Benchmark for Sm2Mn3Cu9P7 (P-6)

Volume. Calculations give 14.34 Å³/atom with r²SCAN. Experiment gives 14.62 Å³/atom (173 K, diffraction).